r2SCAN predicts that In4Ga2P3As3 in P3m1 (at 4 GPa) (remark: without LO-TO splitting) has a highest Γ-point phonon frequency of 387 cm⁻¹.
PBEsol predicts that YN (yttrium nitride) in P6$_3$/mmc (shear strain of +3% between the [1-100] and [11-20] directions) (remark: without LO-TO splitting) has a highest Γ-point phonon frequency of 438 cm⁻¹.
PBEsol gives ZnS (zinc sulfide) in P3m1 (remark: without LO-TO splitting) a highest Γ-point phonon frequency of 339 cm⁻¹. Measurements on ZnS (F-43m) find a highest zone-centre phonon of 277 cm⁻¹ (Raman scattering at room temperature).
SevenNet-l3i5 (machine-learned potential) predicts that AgSbF$_6$ (silver hexafluoroantimonate) in R-3 (remark: without LO-TO splitting) has a highest Γ-point phonon frequency of 580 cm⁻¹.
PBEsol gives B7P2Bi3Sb2 in R3m (at 5 GPa) (remark: without LO-TO splitting) a highest Γ-point phonon frequency of 780 cm⁻¹.
PBEsol predicts that Ca$_2$Cl$_5$Rb in Immm (remark: without LO-TO splitting) has a highest Γ-point phonon frequency of 253 cm⁻¹.
SevenNet-0 (machine-learned potential) gives Ta6AgSn in Pm-3 (remark: without LO-TO splitting) a highest Γ-point phonon frequency of 169 cm⁻¹.
PBEsol predicts that Lu4CS2 in Cmmm (remark: without LO-TO splitting) has a highest Γ-point phonon frequency of 473 cm⁻¹.
HSE06 gives RhV in Cmmm (uniaxial [001] strain of +1.6%) (remark: without LO-TO splitting) a highest Γ-point phonon frequency of 365 cm⁻¹.
MACE-MPA-0 (machine-learned potential) gives C$_2$Hf$_4$PZn in P-6m2 (remark: without LO-TO splitting) a highest Γ-point phonon frequency of 421 cm⁻¹.
PBEsol gives Rb$_2$SnTe$_4$Zn in I-42m (using the Rb$_2$ZnGeTe$_4$ cell parameters) (remark: without LO-TO splitting) a highest Γ-point phonon frequency of 199 cm⁻¹.
PBEsol predicts that BaCu$_2$Sn$_2$ in C2/m (remark: without LO-TO splitting) has a highest Γ-point phonon frequency of 202 cm⁻¹.
PBEsol gives AlIn$_2$MgSr$_2$ in Cm (remark: without LO-TO splitting) a highest Γ-point phonon frequency of 238 cm⁻¹.
r2SCAN gives KBiHf2O6 in P4mm (remark: doubtful; without LO-TO splitting) a highest Γ-point phonon frequency of 794 cm⁻¹.
r2SCAN predicts that Ga7As4Sb3 in R3m (remark: without LO-TO splitting) has a highest Γ-point phonon frequency of 263 cm⁻¹.
HSE06 predicts that WTi3N4 in P3m1 (remark: without LO-TO splitting) has a highest Γ-point phonon frequency of 741 cm⁻¹.